Simulation summary

siderite (FeCO3) (R-3c); LAK; spin magnetic moment μS on the iron atom 3.47 μB [observed: ordered moment 5 μB (calcite type, for Fe, neutron diffraction)]
filled skutterudite PrFe4P12; r2SCAN+D3 (remark: 4f moments left out); spin magnetic moment μS on the iron atom 0.00 μB
orthorhombic BaFe2Se3 (Pnma, No. 62); BLYP; spin magnetic moment μS on the iron atom 2.93 μB [observed: ordered moment 2.8 μB (orthorhombic Pnma, powder, for Fe, neutron scattering)]
XA-type Fe2CoSi; HSE06+D3; spin magnetic moment μS on the iron atom 3.00 μB; spin magnetic moment μS on the cobalt atom 1.49 μB
spinel ZnFe2O4 (Fd-3m); DFT-PBE; spin magnetic moment μS on the iron atom 3.62 μB; spin magnetic moment μS on the oxygen atom 0.08 μB [observed: ordered moment 3 μB (single crystal, for Fe, 6 K, single-crystal neutron diffraction)]
PbFe12O19 (P63/mmc); revPBE; spin magnetic moment μS on the iron atom 3.62 μB; spin magnetic moment μS on the oxygen atom 0.41 μB
FeSb2O4 (P42/mbc); revPBE+D3 (remark: D3 may have made this false); spin magnetic moment μS on the iron atom 3.37 μB [observed: ordered moment 3.8 μB (for Fe, 4.2 K)]
chalcopyrite AgFeSe2 (I-42d); optB86b-vdW; spin magnetic moment μS on the iron atom 3.03 μB
tetragonal strontium iron arsenide (I4/mmm, No. 139); r2SCAN0; spin magnetic moment μS on the iron atom 3.36 μB [observed: ordered moment 0.94 μB (for Fe)]
FeGe2 (I4/mcm); optB86b-vdW; spin magnetic moment μS on the iron atom 1.47 μB [observed: ordered moment 1.2 μB (for Fe)]
Fe7C3 (Pnma); OFR2; spin magnetic moment μS on the iron atom 2.00 μB
Fe2As (P4/nmm); DFT-r2SCAN; spin magnetic moment μS on the iron atom 2.94 μB [observed: ordered moment 2.05 μB (for Fe, 290 K, Fe II site)]
Fe2VSn (Fm-3m); rev-vdW-DF2; spin magnetic moment μS on the iron atom 1.34 μB; spin magnetic moment μS on the vanadium atom 0.00 μB
mullite-type Bi2Fe4O9, at the r2SCAN+U geometry; PBEsol with its own U and V; spin magnetic moment μS on the iron atom 3.89 μB [observed: ordered moment 3.73 μB (single crystal, for Fe, 15 K, single-crystal neutron diffraction)]
ilmenite ferrous titanate; revPBE+D3; spin magnetic moment μS on the iron atom 3.37 μB [observed: ordered moment 4 μB (for Fe, approximate, neutron diffraction)]
orthorhombic PbFeO(BO3) (Pnma, No. 62); DFT-PBEsol; spin magnetic moment μS on the iron atom 3.35 μB
spinel iron(II) chromite; r2SCAN+D4; spin magnetic moment μS on the iron atom 3.22 μB; spin magnetic moment μS on the chromium atom 2.42 μB
marcasite FeTe2 (Pnnm); OFR2; spin magnetic moment μS on the iron atom 0.00 μB
fct iron platinum; optB88-vdW; spin magnetic moment μS on the iron atom 2.94 μB; spin magnetic moment μS on the platinum atom 0.37 μB [observed: ordered moment 2.8 μB (for Fe, by neutron diffraction, on a bulk sample)]
cubic iron monoaluminide (Pm-3m, No. 221); revPBE; spin magnetic moment μS on the iron atom 1.24 μB [observed: ordered moment 0 μB (for Fe)]
M-type hexaferrite barium ferrite; DFT-HSE06; spin magnetic moment μS on the iron atom 4.00 μB; spin magnetic moment μS on the oxygen atom 0.39 μB [observed: ordered moment 4.27 μB (single crystal, for Fe, 4 K, single-crystal neutron diffraction)]
L12 FePt3 (Pm-3m, No. 221); revTPSS; spin magnetic moment μS on the iron atom 3.38 μB; spin magnetic moment μS on the platinum atom 0.15 μB [observed: ordered moment 3.3 μB (Cu3Au type, for Fe, 0 K, saturation moment)]
cubic iron(II) aluminate (Fd-3m, No. 227); BEEF-vdW; spin magnetic moment μS on the iron atom 3.21 μB
tetragonal copper iron diselenide (P-42m, No. 111); optB88-vdW; spin magnetic moment μS on the iron atom 2.71 μB
calcite-type FeBO3 (R-3c); revPBE+D3 (remark: D3 may have made this false); spin magnetic moment μS on the iron atom 3.75 μB [observed: ordered moment 4.7 μB (for Fe, 77 K)]
orthorhombic LuFeO3 (Pnma, No. 62); RPBE; spin magnetic moment μS on the iron atom 3.60 μB [observed: LuFeO3 (P63cm): ordered moment 2.84 μB (for Fe, at 6 K, by neutron diffraction, on a bulk sol-gel sample)]
pyrite FeS2 (Pa-3); revTPSS; spin magnetic moment μS on the iron atom 0.00 μB
gupeiite (triiron silicide); r2SCAN+D3; spin magnetic moment μS on the iron atom 2.64 μB [observed: ordered moment 2.4 μB (for Fe)]
Fe2BP3O12 (P63/m); PBE+U; spin magnetic moment μS on the iron atom 3.92 μB
L12 Fe3Pt; DFT-r2SCAN; spin magnetic moment μS on the iron atom 3.13 μB; spin magnetic moment μS on the platinum atom 0.39 μB [observed: ordered moment 2.7 μB (for Fe), ordered moment 0.5 μB (Cu3Au type, for Pt, 4.2 K, atomically ordered)]
cubic cesium sodium iron chloride, structure optimized with r2SCAN+rVV10+U; r2SCAN with its own U and V; spin magnetic moment μS on the iron atom 4.13 μB [observed: ordered moment 3.4 μB (for Fe, 1.5 K, neutron powder diffraction)]
cubic triiron aluminide (Fm-3m, No. 225); r2SCANh; spin magnetic moment μS on the iron atom 2.97 μB [observed: ordered moment 2.14 μB (for Fe, Fe I site)]